Simulation summary

Within r2SCAN meta-GGA, Pb2Cd3(SeO3)4I2 (space group P2/c) is found to have a non-SOC r2SCAN band gap of 3.39 eV.
Within r2SCAN meta-GGA, VF5 (space group Pnma) is found to have a non-SOC r2SCAN band gap of 3.27 eV.
C15H16O4S (space group P-1) was studied in r2SCAN meta-GGA, where its non-SOC r2SCAN band gap equals 3.26 eV.
Rb2TlAsF6 (space group R3) was studied in r2SCAN meta-GGA, where its non-SOC r2SCAN band gap equals 4.55 eV.
C4H8AgNO3S2 (space group P21/c) was studied in r2SCAN meta-GGA, where its non-SOC r2SCAN band gap equals 2.92 eV.
Within r2SCAN meta-GGA, C10H10FNO3S (space group P-1) is found to have a non-SOC r2SCAN band gap of 1.99 eV.
Within r2SCAN meta-GGA, Li2AgCl3 (space group Fdd2) is found to have a non-SOC r2SCAN band gap of 3.63 eV.
Within r2SCAN meta-GGA, CsKSn2Bi2 (space group P3m1) is found to have a non-SOC r2SCAN band gap of 0.17 eV.
Within r2SCAN meta-GGA, KNaTlSb (space group F-43m) is found to have a non-SOC r2SCAN band gap of 0.34 eV.
Within r2SCAN meta-GGA, HgI3 (space group C2) is found to have a non-SOC r2SCAN band gap of 1.80 eV.
gruzdevite (Cu6Hg3Sb4S12) was studied in r2SCAN meta-GGA, where its non-SOC r2SCAN band gap equals 0.43 eV.
Ag2Hg7P8Br6 (space group C2/m) was studied in r2SCAN meta-GGA, where its non-SOC r2SCAN band gap equals 1.01 eV.
SbN2F5 (space group Immm) was studied in r2SCAN meta-GGA, where its non-SOC r2SCAN band gap equals 5.17 eV.
KNa2PSe4 (space group P-421c) was studied in r2SCAN meta-GGA, where its non-SOC r2SCAN band gap equals 1.70 eV.
Cs2KLaCl6 (space group P21/c) was studied in r2SCAN meta-GGA, where its non-SOC r2SCAN band gap equals 5.45 eV.
Within r2SCAN meta-GGA, Ca4GeP4 (space group P42/nmc) is found to have a non-SOC r2SCAN band gap of 0.42 eV.
Within r2SCAN meta-GGA, FrRbTe5 (space group Cm) is found to have a non-SOC r2SCAN band gap of 0.65 eV.
In experiments on C4H4Br4O4Pb3 (Pbcn), the optical gap is 3.71 eV (at an unstated temperature, from a Tauc plot of absorption). C4H4Br4O4Pb3 (space group Pbcn) was studied in r2SCAN meta-GGA, where its non-SOC r2SCAN band gap equals 3.65 eV.
Y2OCl3 (space group C2/m) was studied in r2SCAN meta-GGA, where its non-SOC r2SCAN band gap equals 1.37 eV.
Within r2SCAN meta-GGA, Li2ZnSiSe4 (space group Pc) is found to have a non-SOC r2SCAN band gap of 3.24 eV.
Within r2SCAN meta-GGA, C2H8NO6P (space group P21/c) is found to have a non-SOC r2SCAN band gap of 5.81 eV.
Within r2SCAN meta-GGA, C4H4N6O4 (space group P21/c) is found to have a non-SOC r2SCAN band gap of 1.89 eV.
VAtO5 (space group Cc) was studied in r2SCAN meta-GGA, where its non-SOC r2SCAN band gap equals 1.73 eV.
FrNaHgSe2 (space group Cmme) was studied in r2SCAN meta-GGA, where its non-SOC r2SCAN band gap equals 2.29 eV.